Simulation summary

formula; symmetry; case; theory; result; experimental value
In2ScGaO6; P-6m2; on the lattice of In2ScAlO6; MACE-MPA-0 (machine-learned potential); "polycrystalline shear modulus in the Voigt-Reuss-Hill approximation 65.28 GPa; Young's modulus (Voigt–Reuss–Hill average) 173.9 GPa; C11 263.6 GPa; C12 163.1 GPa; C13 112.5 GPa; C33 254.6 GPa"; -
Al2LuScO6; P-6m2, No. 187; -; PBEsol; V/N 11.8 Å³ per atom; -
Pb3ZrTi2O9; Pmm2; -2% biaxial strain in the (100) plane; PBEsol; theoretical minimum direct band gap 2.254 eV; -
CuCNSe; R3m; -; PBEsol; "min. optical phonon freq. at Γ (imag. as negative) 121.6 cm⁻¹; direction-averaged optical dielectric constant 5.017; static refractive index n(0) averaged over directions 2.240; birefringence (ne − no) 0.442"; -
HfSSe; C2/m, No. 12; 1.5 GPa; PBE+D3(BJ); theoretical Eg 0.19 eV; -
CrMoN2; P4/mmm, No. 123; -; SevenNet-l3i5 (machine-learned potential); formation enthalpy -0.25 eV/atom; -
SbNbO4; Cmmm, No. 65; 12 GPa; PBEsol; "maximum first-shell bond length around niobium 2.024 Å; relative change in volume ΔV/V0 -6.813 %"; -
zincblende ZnTe; -; -; r²SCAN; V/N 28.3 Å³ per atom; volume 28.08 Å³/atom (diffraction)